Calculations on In5P2As3 in R3m with GFN1-xTB (tight binding) yield a volume of 27.4 Å³ per atom.

With r2SCAN+rVV10, we obtain for rhombohedral ordered AlAs<sub>0.5</sub>Sb<sub>0.5</sub> in R3m (uniaxial [0001] strain of -4.5%) a theoretical smallest direct gap of 0.787 eV.

With DFT (PBE), we obtain for Mg3ZnN in Pm-3m a volume of 15.8 Å³ per atom.

With r2SCAN meta-GGA, we obtain for an ultrathin sheet of ordered WSe<sub>1.5</sub>S<sub>0.5</sub> (remark: doubtful) an electron affinity of 3.93 eV.

Calculations on trigonal ordered Ga<sub>0.5</sub>Sc<sub>0.5</sub>N in P3m1 with DFT (PBE) yield a theoretical band gap of 2.05 eV.

Calculations on SnSi6C4Ge3 in R3m with MACE-MPA-0 (machine-learned potential) yield a bulk modulus of 95 GPa.

With DFT-LDA, we obtain for hexagonal V<sub>4</sub>P<sub>2</sub>O in P-6m2 a theoretical band gap of 0.00 eV.

Calculations on rhombohedral PbSnCTe in R3m with MACE-MPA-0 (machine-learned potential) (remark: doubtful: it includes the strain energy of another functional's geometry) yield a formation energy of 0.65 eV per atom.

With PBEsol+U, we obtain for goethite (HFeO<sub>2</sub>) (+1% equibiaxial strain in (010)) (remark: doubtful) a mean electron effective mass of 2.94 electron masses.

Calculations on orthorhombic BaAg<sub>2</sub>TiSe<sub>4</sub> in I222 (-1% equibiaxial strain in (010)) with DFT (PBEsol) yield a longest distance from Se to its first shell of neighbours of 2.524 Å and a strain normal to the (010) plane of 1.295 %.

Calculations on Nb2Se3 in P21/m with r2SCAN meta-GGA yield a lattice constant a of 6.600 Å, a lattice constant b of 3.469 Å, a lattice constant c of 9.275 Å, a density of 6.814 g/cm³, a mean distance to the nearest neighbour of 2.577 Å and a β of the conventional cell of 104.1 °. Measurements on it find a = 6.503, b = 3.434, c = 9.215 Å (diffraction, on the paper's own axes) and a density of 7.012 g/cm³ (Mo2S3 type, X-ray density, X-ray diffraction).

With DFT (PBEsol), we obtain for monoclinic W<sub>3</sub>Ta<sub>5</sub> in P2/m a density of states within about 0.2 eV of the Fermi level of 0.782 states/eV per atom.

With DFT-LDA, we obtain for hexagonal HfN in P6<sub>3</sub>/mmc (under biaxial strain of -3% in the (0001) plane, other dimensions fixed) a density of states within about 0.2 eV of the Fermi level of 0.268 states/eV per atom.

Calculations on tetragonal Sr<sub>2</sub>ZrRuO<sub>6</sub> in I4/m with MACE-MPA-0 (machine-learned potential) yield a lowest optical phonon at the zone centre (negative if imaginary) of -44.34 cm⁻¹.

Calculations on monoclinic TaP<sub>2</sub> in C2/m with DFT (PBE) yield a volume of 16.0 Å³ per atom.

Calculations on Cu6TeSe5 in P3m1 (+2% biaxial strain in the (0001) plane, other dimensions held) with DFT (PBE) yield an energy relative to the unstrained cell of 5.480 meV/atom and a mean in-plane stress, positive in tension of 2.377 GPa.